Within r2SCAN+rVV10, Sr2SnS4 [Ama2] is found to have a shear modulus μ of 19 GPa and a Young modulus of 50 GPa.
Within r2SCAN+rVV10, LiCdAlF6 [R-3] is found to have a magnetization M of 0.00 μ_B/atom.
Within r2SCAN+rVV10, Hf3Se2S4 [#12] is found to have a heat of formation of -1.72 eV per atom.
Within DFT-r2SCAN, Mn3Fe3BAs2 [#189] is found to have a heat of formation of -0.26 eV per atom.
Within r2SCAN+U, NiCoGeO4 [#74] (remark: the magnetic order is undecided) is found to have a maximum local magnetic moment of 2.49 Bohr magnetons, a saturation magnetic polarisation Js of 0.00 T and a FM stabilisation energy against the most favourable competing order of -18.5 meV per magnetic atom.
Within an optimally tuned hybrid with spin-orbit coupling, K2CaZrSe4 [#12] is found to have a computed band gap of 2.12 eV.
Within DFT-r2SCAN, Ti3Cd5B4 [#187] is found to have a magnetization M of 0.00 μ_B/atom.
Mn5(NH3)2Se5 [Imm2] was studied in r2SCAN+rVV10, where its decomposition energy ΔEd (compound minus competing phases) equals 19 meV atom⁻¹.
Within DFT-r2SCAN, CaPdBi [#62] is found to have a volumetric mass density of 8.14 g/cc, a cohesive energy of the solid of 3.64 eV per atom and an electronic DOS g(EF) of 0.49 per eV per atom.
RbCa(NH2)3 [#15] was studied in DFT-r2SCAN, where its heat of formation equals -0.59 eV per atom.
Tl2LuYTe4 [#121] was studied in HSEsol, where its heat of formation equals -0.96 eV per atom.
Cs2NaUCl6 [#225] was studied in r2SCAN+rVV10, where its heat of formation equals -2.33 eV per atom. Measurements on it find a formation enthalpy of -2200 kJ/mol (298.15 K, solution calorimetry).